Computed values

crystal	symmetry	case	method	average volume per atom [Å^3/atom]	experimental value
BaMg6Ag4	P-6m2	-	PBEsol	22	-
CoPt2Pd2	I4/mmm	at 10 GPa	EAM (force field)	13	-
monoclinic Ag₃Zn₈	C2/m	-	r²SCAN	15	-
orthorhombic CdMg₂SSe₂	Imm2	-	r²SCAN	26	-
monoclinic Cu₂Ga₂STe₃	Pc	P1-type order, 42% pairs of dissimilar atoms	MACE-MPA-0 (machine-learned potential)	26	-
C6H8N3O5Re	P-1	at 6 GPa	r²SCAN+rVV10	8	C6H8N3O5Re (P-1) at ambient pressure: volume 10.56 Å³/atom (292 K, diffraction)
Mg6SnO8	Fm-3m	-1.5% biaxial strain in the (001) plane	r²SCAN	10	-
trigonal MgZn₇S₇Se	P3m1	-	PBEsol+D3(BJ)	19	-
CaPdAgPb2	I-4m2	-	r²SCAN	26	-
tetragonal ZrIr₆Al	P4/mmm	-	r²SCAN	15	-
monoclinic Fe₅Co₂	C2/m	-	MACE-MPA-0 (machine-learned potential)	12	-
orthorhombic Hf₂TiVO₈	Pmm2	at a pressure of 3 GPa	PBEsol	12	-
monoclinic SOI₂	P2₁/c	at a pressure of 1 GPa	rev-vdW-DF2	28	-
Mg2SnSiAs4	I-4	+1% biaxial strain in the (100) plane	r²SCAN	26	-
orthorhombic LaYCu₄Si₄	Cmmm	-	r²SCAN	16	-
Ti2MoCN2	I4mm	at 8 GPa	PBEsol	9	-
orthorhombic Nb₂MoWPt₂Al₁₀	Fmm2	at a pressure of 7.5 GPa	PBEsol	15	-
orthorhombic ordered Sn₀.₅Ge₀.₂Si₀.₃	Imm2	-	PBEsol	27	-
monoclinic Ni₂Fe₂Co₂Pd	Pm	Pm-type order, 46% pairs of dissimilar atoms	EAM (force field)	12	-
Cu3Au-type TiIr₃	-	at a pressure of 8 GPa	WC	14	TiIr3 (Pm-3m) at ambient pressure: volume 14.36 Å³/atom (diffraction)
cubic LiNbRhAl	F-43m	-	optB88-vdW	15	-
hexagonal CuCNSe	P6₃mc	-	r²SCAN	20	-
monoclinic LiScTaCoCu₂Al₃	Pm	(001) plane strained biaxially by -1.6%	r²SCAN	15	-
Ba2OsBiO6	R-3	-	LDA	15	-
rhombohedral ScGe₂BiTe₅	R3m	-	rev-vdW-DF2	30	-
rhombohedral Y₇LuC₃N	R3m	-	r²SCAN	22	-
Ni	-	+0.75% [111] uniaxial strain	vdW-DF-cx	11	unstrained Ni (Fm-3m): volume 10.94 Å³/atom (293 K, diffraction)
trigonal Mo₃Pt₂NiSi₃	P3m1	-	BEEF-vdW	17	-
trigonal SnY₄S₇	P-3m1	at a pressure of 0.5 GPa	r²SCAN+rVV10	25	-
tetragonal Pb₄SnS₃Se₂	I4/mmm	at a pressure of 1 GPa	AM05	26	-
orthorhombic Zr₂N₂Te	Immm	-	PBEsol	19	-
orthorhombic Y₄PtAl₃	Pmm2	(010) plane strained biaxially by -4.5%	r²SCAN	23	-